First-principles data

Task: estimate the r2SCANh, of the electrons alone, at long wavelengths result for CaCN2 [R-3m].
Answer: refractive index anisotropy (Δn) 0.448 and n 1.765

Task: estimate the HSE06, on the structure from r2SCAN+U, of the electrons alone, at long wavelengths result for SrV2O5 [Pmmn].
Answer: refractive index anisotropy (Δn) 0.090 and n 1.939

Task: estimate the HSE06, of the electrons alone, at long wavelengths result for monoclinic Sr2SiO4.
Answer: refractive index anisotropy (Δn) 0.025 and n 1.724
Experiment gives Sr2SiO4 (P21/c) a refractive index of 1.752 (at 656 nm, greatest principal value, dispersion immersion method).

Q: What does HSE06, of the electrons alone, at long wavelengths give for Cd2GeO4 [Pnma]?
A: The refractive index anisotropy (Δn) is 0.026 and the n is 1.769.

Q: What does r2SCAN, of the electrons alone, at long wavelengths give for Li3PrS3 [R-3]?
A: The refractive index anisotropy (Δn) is 0.022 and the n is 2.122.

Q: What does HSE06, on the structure from r2SCAN+U, of the electrons alone, at long wavelengths give for WO(PO4) [Pna21]?
A: The refractive index anisotropy (Δn) is 0.375 and the n is 2.072.

Task: estimate the r2SCAN, of the electrons alone, at long wavelengths result for Cd3Al2Ge3O12 garnet.
Answer: refractive index anisotropy (Δn) 0.000 and n 1.916
When it is measured, the refractive index is 1.908 (at 589 nm).

Task: estimate the PBE0, of the electrons alone, at long wavelengths result for YAP (YAlO3).
Answer: refractive index anisotropy (Δn) 0.025 and n 1.921
Measurements on YAlO3 (Pnma) find a size of the birefringence of 0.017 (single crystal, at 589 nm) and a refractive index of 1.938 (orthorhombic, single crystal, at 589 nm, birefringent).

Task: estimate the r2SCAN, of the electrons alone, at long wavelengths result for ZnScGaO4 [P2/m].
Answer: refractive index anisotropy (Δn) 0.049 and n 2.003

Q: What does r2SCAN, of the electrons alone, at long wavelengths give for Zn2VN3 [Cmc21]?
A: The refractive index anisotropy (Δn) is 0.135 and the n is 2.842.

Q: What does r2SCAN, of the electrons alone, at long wavelengths give for α-B2O3 [P3121]?
A: The refractive index anisotropy (Δn) is 0.018 and the n is 1.640.
Experiment gives it a size of the birefringence of 0.033 (hexagonal) and a refractive index of 1.648 (hexagonal, at 589 nm).

Q: What does HSE06, on the structure from r2SCAN+U, of the electrons alone, at long wavelengths give for Li4Al3Cr3Sb2O16 [Cm]?
A: The refractive index anisotropy (Δn) is 0.058 and the n is 1.900.

Q: What does HSE06, on the structure from r2SCAN+U, of the electrons alone, at long wavelengths give for LuMoO4 [C2/c]?
A: The refractive index anisotropy (Δn) is 0.173 and the n is 2.189.

Task: estimate the r2SCANh, of the electrons alone, at long wavelengths result for monoclinic In2Ge2O7.
Answer: refractive index anisotropy (Δn) 0.055 and n 1.847

Q: What does HSE06, on the structure from r2SCAN+U, of the electrons alone, at long wavelengths give for MnNb2O6 [Pbcn]?
A: The refractive index anisotropy (Δn) is 0.109 and the n is 2.198.

Q: What does HSE06, of the electrons alone, at long wavelengths give for In2W3O12 [Pbcn]?
A: The refractive index anisotropy (Δn) is 0.018 and the n is 1.634.

Task: estimate the r2SCAN+U, of the electrons alone, at long wavelengths result for LuWO4 [P-1].
Answer: refractive index anisotropy (Δn) 0.505 and n 2.382

Q: What does r2SCAN, of the electrons alone, at long wavelengths give for rhombohedral perovskite LaGaO3?
A: The refractive index anisotropy (Δn) is 0.055 and the n is 2.155.

Task: estimate the HSE06, on the structure from r2SCAN+U, of the electrons alone, at long wavelengths result for Ba2La4CuPtO10 [Cmmm].
Answer: refractive index anisotropy (Δn) 0.057 and n 2.156

Task: estimate the r2SCAN, of the electrons alone, at long wavelengths result for Ti2SnO6 [P42/mnm].
Answer: refractive index anisotropy (Δn) 0.149 and n 2.416

Q: What does r2SCANh, of the electrons alone, at long wavelengths give for Ba(SCN)Cl [P21/m]?
A: The refractive index anisotropy (Δn) is 0.290 and the n is 1.776.

Task: estimate the r2SCAN, of the electrons alone, at long wavelengths result for Zn3Mo2O9 [P21/m].
Answer: refractive index anisotropy (Δn) 0.052 and n 1.867

Q: What does HSE06, of the electrons alone, at long wavelengths give for InSI [P21/c]?
A: The refractive index anisotropy (Δn) is 0.235 and the n is 1.974.

Task: estimate the r2SCANh, of the electrons alone, at long wavelengths result for Hf3SnO8 [P1].
Answer: refractive index anisotropy (Δn) 0.077 and n 2.064